HfTiCu (P4/nmm, tetragonal), biaxially strained by -0.75% in the (110) plane by PBEsol => average DOS within approximately ±0.2 eV of the Fermi level 0.618 states/eV per atom, strain energy 1.210 meV per atom, direction-averaged in-plane stress σ_ip (positive for tension) -1.483 GPa
RhSn4 (P3121), at 1.5 GPa by HISS => computed energy gap 0.00 eV
BiInSe2 (R-3m, rhombohedral) by SevenNet-0 (machine-learned potential) => ΔE_f -0.39 eV atom⁻¹
V2Mn (I4/mmm) by LDA => V/N 11.5 Å³ per atom
Zr5MnSb3 (P6_3/mcm, hexagonal), ferromagnetic by PBEsol => average DOS within approximately ±0.4 eV of the Fermi level 0.780 states/eV per atom, near-E_F spin polarization -0.14 %, largest atomic spin magnetic moment 1.567 Bohr magnetons
MoSn3S7Te (P3m1, trigonal) by rev-vdW-DF2 => average DOS within approximately ±0.4 eV of the Fermi level 0.422 states/eV per atom
VPt3 (Pm-3m, cubic) by vdW-DF-cx => V/N 14.6 Å³ per atom [experiment: volume = 14.59 Å³/atom (diffraction)]
Ga5AlB2N8 (P3m1, trigonal), at 6 GPa by HSE06 => m_e* 0.35 mₑ
CS2 (P42/mnm) by evGW0@r2SCAN => computed energy gap 6.42 eV
Mg2HfPb (P4/mmm), +4.5% shear strain between [100] and [001] by WC => average DOS within approximately ±0.2 eV of the Fermi level 0.471 states/eV per atom, average Fermi velocity 5.822 10⁵ m/s
Zn6STe5 (P3m1, trigonal), biaxially strained by +3% in the (10-10) plane by GW (G₀W₀@PBEsol) => computed minimum direct band gap 1.022 eV
CrSiSe3 (R-3, rhombohedral) by rev-vdW-DF2 => largest atomic spin magnetic moment 2.957 Bohr magnetons
C7H5IO2 (P2_1, monoclinic), at 4.5 GPa by HSE06+D3(BJ) (remark: without LO-TO splitting) => maximum zone-center phonon frequency (no LO-TO splitting) 3276 1/cm
Sc2SnO (P63/mmc) by r2SCAN => volumetric mass density 5.567 g/cm3, average nearest-neighbor distance ⟨d_NN⟩ 2.447 Å, lattice parameter a 3.294 Å, lattice parameter c 14.26 Å, average distance from the Sn site to its 12 nearest neighbors 3.160 Å
NaLi2AcBi2 (P-3m1) by r2SCAN => lattice parameter a 4.879 Å, lattice parameter c 7.946 Å, volumetric mass density 6.911 g/cm3, average nearest-neighbor distance ⟨d_NN⟩ 3.032 Å
Fe6C3N2 (R-3m, rhombohedral), at 2 GPa by HSE06 => computed energy gap 0.00 eV
In2Al3PAs4 (Imm2, orthorhombic), biaxially strained by +3% in the (001) plane by PBEsol (remark: without LO-TO splitting) => maximum zone-center phonon frequency (no LO-TO splitting) 372 1/cm
theta-Al2Cu (I4/mcm, tetragonal) by PBEsol => V/N 14.5 Å³ per atom [experiment: volume = 14.96 Å³/atom (diffraction)]
double perovskite Sr2AlTaO6, biaxially strained by +1.5% in the (110) plane by vdW-DF3-opt2 => computed energy gap 3.50 eV
ScAg5As (P4/mmm) by r2SCAN => lattice parameter a 4.278 Å, lattice parameter c 7.376 Å, volumetric mass density 8.110 g/cm3, average nearest-neighbor distance ⟨d_NN⟩ 2.780 Å, minimum first-shell distance around Sc 2.937 Å, largest Sc–ligand distance in the first coordination shell 3.025 Å
Ge2Si (P-62m) by PBEsol => average DOS within approximately ±0.2 eV of the Fermi level 0.447 states/eV per atom
Be2PN3 (Cmc2_1, orthorhombic) by r2SCAN => m_e* 0.56 mₑ
Ba2RuCdO6 (Fm-3m, cubic), constrained to the Ba2RuZnO6 lattice by LAK => magnetic moment per atom 0.20 μ_B/atom
La4Ga3 (R-3, rhombohedral) by r2SCAN => C33 36.17 GPa, C44 12.25 GPa, isotropic Poisson ratio (VRH) 0.371, polycrystalline P-wave velocity 2.946 km s⁻¹, polycrystalline shear wave velocity 1.336 km s⁻¹, Debye temperature from elastic wave velocities 147.7 K
Mn2V3Pt2Ni3 (P4/mmm, tetragonal) by r2SCAN (remark: doubtful) => V/N 13.2 Å³ per atom
NbCo3 (R-3m, rhombohedral) by optB86b-vdW => average DOS within approximately ±0.4 eV of the Fermi level 1.104 states/eV per atom
CrTlF6 (R-3, rhombohedral), constrained to the MoTlF6 lattice by PBEsol => average nearest-neighbor distance ⟨d_NN⟩ 1.900 Å, average distance from the Cr site to its 6 nearest neighbors 1.773 Å
Hf3Nb2N5 (C2/m, monoclinic) by PET-OMAD-S (machine-learned potential) => V/N 11.1 Å³ per atom
BaCrS2 (P4/nmm, tetragonal), biaxially strained by -1.5% in the (001) plane by PBEsol+DMFT => largest long-lived d-shell local moment in the paramagnetic state 3.705 Bohr magnetons, maximum instantaneous local moment of a d shell 3.859 Bohr magnetons
NaNbO3 (Pm-3m, cubic), at 8 GPa by WC => lowest optical phonon frequency at Γ (imaginary shown as negative) -147.5 1/cm
TiMoCo3Pt3 (P-4m2), -2.25% biaxial strain in the (001) plane, other dimensions held by PBEsol (remark: doubtful) => strain energy 26.00 meV per atom
NaZnP (P-6m2, hexagonal) by optB88-vdW => ΔE_f -0.49 eV atom⁻¹